Calculated properties

Formula & Symmetry & expt. & Functional & Remark & Atomic volume [Å^3/atom] \\
\hline
AgCu5 & P4/mmm, No. 123 & - & DFT (PBEsol) & - & 12.3 \\
CaMgSe2 & Amm2, No. 38 & - & HSE06 hybrid DFT & - & 28.2 \\
Al6P2As3Sb & Pmm2, No. 25 & - & r2SCAN meta-GGA & - & 23.0 \\
hafnium trialuminide (HfAl3) & Fmmm, No. 69 & - & r2SCAN meta-GGA & - & 17.0 \\
Cr4FeIr4 & Imm2, No. 44 & - & DFT (PBEsol) & doubtful: two programs disagree under PBEsol & 12.5 \\
RuPt & P4/nmm, No. 129 & - & DFT (PBEsol) & - & 14.2 \\
Ba2SnPbRh2Ge4 & Amm2, No. 38 & - & DFT (PBEsol) & - & 22.7 \\
InAl3O6 & Cm, No. 8 & - & r2SCAN meta-GGA & - & 10.1 \\
MgZnO2 & Pmc2_1, No. 26 & - & rigid-ion Morse (force field) & - & 11.8 \\
Ca2BN2Cl & Pnma & volume 16.94 Å³/atom (diffraction) & r2SCAN meta-GGA & - & 17.0 \\
Pb4STe3 & C2/m & - & DFT-LDA & - & 30.0 \\
HoAu2Si2 & I4/mmm, No. 139 & - & MACE-MPA-0 (machine-learned potential) & - & 18.6 \\